{"formula": "GaInPSb", "sg": "Pmm2, #25", "case": "using the InGaPAs cell parameters", "xc": "PET-OMat-S (machine-learned potential)", "compression modulus [GPa]": 83}
{"formula": "CuH4NiO4", "sg": "P-1, #2", "xc": "r²SCAN+rVV10", "largest local spin magnetic moment μ_spin [μ_B]": 1.688}
{"formula": "ordered In0.125Al0.875N", "sg": "P3m1, #156", "case": "using the GaAl7N8 cell parameters", "xc": "PBE", "harmonic mean of the directional hole effective masses [m₀]": 0.859}
{"formula": "half-Heusler CoNbSb", "xc": "r²SCAN", "remark": "doubtful: the average over energy may be far from the value at the Fermi level itself, and can even change the other way", "density of states within about 0.2 eV of the Fermi energy [states/eV per atom]": 1.433}
{"formula": "ordered W0.75Mo0.25S2", "sg": "P-6m2, #187", "case": "applied [0001]–[11-20] shear of +3.6%", "xc": "HSE06@PBE", "calculated direct gap Eg,dir [eV]": 2.052, "observed": "W0.75Mo0.25S2 (alloy, P63/mmc): band gap = 2.27 eV (1 layer, 300 K, scanning tunnelling spectroscopy)"}
{"formula": "Ta2CSi", "sg": "Pmc21", "xc": "PBEsol", "density of states within about 0.2 eV of the Fermi energy [states/eV per atom]": 0.306}
{"formula": "Hf2N2S", "sg": "P6_3/mmc, #194", "case": "biaxially strained by -4.5% in the (0001) plane", "xc": "PBEsol", "strain perpendicular to the (0001) plane [%]": 3.685}
{"formula": "Ni8GeSi7", "sg": "Cm", "case": "-1% biaxial strain in the (001) plane", "xc": "MACE-MPA-0 (machine-learned potential)", "E_strained − E_unstrained [meV/atom]": 1.587, "average in-plane stress (tensile positive) [GPa]": -2.092}